Computed values

Formula	Space group	System	measured	Functional	Remark	Result
L12 AlNi₃	-	-	bulk modulus 173.9 GPa (single crystal)	HSE06	-	bulk modulus K 182 GPa
FeSi-type RuSi	-	+1.6% uniaxial strain along [110]	unstrained RuSi (P213): band gap 0.26 eV (electrical transport)	N12-SX	-	theoretical minimum direct energy gap 0.915 eV
ordered WSe₀.₅Te₁.₅	Pm	+1.5% biaxial strain in the (001) plane	-	revTPSS	-	N(E) within ~0.2 eV of EF 0.223 states/eV per atom
Sc2Si4O11	P-1	-0.8% uniaxial strain along [100]	-	DSH	-	theoretical VBM–CBM gap 8.41 eV
Pt₂RuTi₃Si₃	P3m1	-	-	PBEsol	-	theoretical VBM–CBM gap 0.00 eV
LuYO₃	Pnma	+1.5% biaxial strain in the (100) plane	-	PBEsol	-	effective mass of electrons 0.44 mₑ
Mg₂Ge₃ZnS₆	P2/m	-	-	LDA	-	N(E) within ~0.4 eV of EF 0.057 states/eV per atom
Cd₂GeSiAs₄	P1	on the lattice of Hg2GeSiAs4	-	BEEF-vdW	-	theoretical VBM–CBM gap 0.00 eV
ZnCs₂S₂	Ibam	on the lattice of Rb2ZnS2	-	r2SCAN	-	effective mass of electrons 0.56 mₑ
CrB-type VB	Cmcm	-2.25% uniaxial strain along [100]	unstrained VB (Cmcm): volume 9.43 Å³/atom (diffraction)	SevenNet-0 (machine-learned potential)	-	mean atomic volume 9.0 Å3/atom
CuAg₂SiSTe₃	Cm	-	-	PBEsol	-	formation energy -0.10 eV atom⁻¹
Cu₅NiPt₄	C2/m	-	-	r2SCAN	-	formation energy -0.14 eV atom⁻¹
Ru₈Ge	I4/mmm	-	-	PET-OMat-S (machine-learned potential)	-	minimum optical phonon frequency ω_min at the Γ point (imaginary modes negative) 119.2 cm^-1
Ta₂Sn₂O₇	C2/m	+3% biaxial strain in the (001) plane	-	PET-OMat-S (machine-learned potential)	-	E(ε) − E(0) 9.970 meV atom⁻¹; average in-plane stress (tensile positive) 3.516 GPa
ordered GaP₀.₈₇₅As₀.₁₂₅	Fmm2	-	-	MGGAC	-	harmonic average of the effective mass of holes over crystal directions 0.266 mₑ
Al₂GaCo	Cmcm	-	-	r2SCAN	-	elastic-constant Debye temperature TD 461.8 K
HgCd₄Se₂Te₃	R3m	-	-	PBEsol	-	mean atomic volume 31.9 Å3/atom
SnGaLa₄Ge₄	P4/m	-	-	r2SCAN	-	crystal density 6.623 g/cc; average nearest-neighbor distance 2.865 angstrom; lattice parameter along the a axis 7.623 angstrom; cell length c 4.464 angstrom; average Ga-site bond length (4 nearest neighbors) 3.011 angstrom
AlGa₇Te₂Se₆	P3m1	+2% uniaxial strain along [1-100], other dimensions held	-	AK13	-	effective mass of electrons 0.61 mₑ
ErSeI	Pmmn	-	-	r2SCAN+D3(BJ)	not the ground state	highest spin magnetic moment among all atomic sites 2.946 Bohr magnetons
BaHfSb2O8	C2/m	on the lattice of BaHfAs2O8	-	HSE06	-	theoretical minimum direct energy gap 4.352 eV
AgC4N3	Ima2	-	-	r2SCAN+rVV10	-	theoretical VBM–CBM gap 3.64 eV
Mn₂N	Pbcn	spins ferromagnetic	-	LDA	doubtful: it includes the strain energy of another functional's geometry	formation energy -0.64 eV atom⁻¹
BiSb₃P₄Te₄	P1	-	-	LDA	-	minimum optical phonon frequency ω_min at the Γ point (imaginary modes negative) 24.21 cm^-1